KAgC2 (potassium silver carbide) (P4/mmm), (110) in-plane biaxial strain of -1.5% by HSE06 (remark: without LO-TO splitting) → highest zone-center phonon frequency 2090 cm⁻¹ [measured: unstrained KAgC2 (P4/mmm): highest zone-centre phonon = 1963 cm⁻¹ (Raman)]
SrBa2SO6 (Fm-3m) by PBEsol (remark: without LO-TO splitting) → highest zone-center phonon frequency 742 cm⁻¹
Al3GaAsSb3 (R3m), uniaxially strained by -1.5% along [1-100] by PBEsol (remark: without LO-TO splitting) → highest zone-center phonon frequency 353 cm⁻¹
Ga3In4P3As4 (R3m), uniaxially strained by -1.5% along [0001] by PET-OMat-S (machine-learned potential) (remark: without LO-TO splitting) → highest zone-center phonon frequency 345 cm⁻¹